Simulation summary

Q: What does HSE12+SOC give for Li2YO6I (R-3) (at 16 GPa)?
A: The calculated min. direct gap is 6.333 eV.

Task: estimate the PET-MAD-S 1.6 (machine-learned potential) result for RbK2NaI4 (P2/m).
Answer: incompressibility 13 GPa

Task: estimate the PBEsol result for Na2CuAs (Cmcm) (under uniaxial strain of +2% in the [001] direction).
Answer: strain energy 1.214 meV atom⁻¹ and σ (uniaxial, tension positive) 0.924 GPa

Q: What does rVV10 give for fluorite-type SrBr2?
A: The volume is 33.8 Å³/atom.
When SrBr2 (P4/n) is measured, the volume is 32.22 Å³/atom (diffraction).

Q: What does optB86b-vdW give for Ga2ZnGeO6 (R3)?
A: The harmonic mean of the directional hole effective masses is 2.096 m0.

Q: What does r2SCAN give for CaMg2NP (P4/mmm)?
A: The E_f is -0.98 eV per atom.

Task: estimate the r2SCAN result for La2Ag5PtAl4 (Cmmm).
Answer: near-Fermi-level density of states (DOS, window half-width ≈ 0.4 eV) 0.526 states/eV per atom, Γ-point frequency of the computational cell's topmost phonon branch 304.5 cm-1 and mixing energy relative to LaAg3Al2 and LaPt3Al2 in the P6/mmm structure 9.922 meV atom⁻¹

Task: estimate the HSE06 result for cubic perovskite BaMoO3.
Answer: volume 13.0 Å³/atom

Q: What does HSE06 give for MnHgCl2 (C2/m) (under biaxial strain of +1.6% in the (010) plane) (remark: doubtful: it relaxed to a cell whose proportions differ from the given one's by over 8%)?
A: The calculated bandgap energy is 2.66 eV.

Q: What does HSE06 give for VMoP2 (Pmm2) (3 + 3 superlattice)?
A: The near-Fermi-level density of states (DOS, window half-width ≈ 0.4 eV) is 0.412 states/eV per atom.

Q: What does PBEsol give for Ra3BaO4 (Cmmm) (fixed Ra3SrO4 cell)?
A: The calculated bandgap energy is 1.48 eV.

Q: What does PET-OMAD-S (machine-learned potential) give for Mo5NbRh2 (P-4m2)?
A: The volume is 15.2 Å³/atom.